Simulation summary

Experiment gives Mg0.5Zn0.5O (alloy, P63mc) a band gap of 4.5 eV (film). ωB97X gives rhombohedral ordered Mg0.5Zn0.5O [R3m, No. 160] (P = 4 GPa) a calculated smallest direct gap of 8.491 eV. PBE0-1/3 gives trigonal Sc2GaN3 [P-3m1, No. 164] (+0.5% (0001) biaxial strain) a calculated smallest direct gap of 4.607 eV.